Computed values

compound, symmetry, case, theory, result, observed
orthorhombic lithium trisilicate, "Pbcm, no. 57", -1.6% [100] uniaxial strain, r2SCAN+rVV10, atomic volume 11.7 Å³ per atom, "unstrained Li2Si3O7 (Pbcm): volume = 11.95 Å³/atom (298 K, diffraction)"
Ge2TiTe4, C2/m, -, PBEsol+DMFT, calculated E_gap 0.00 eV, -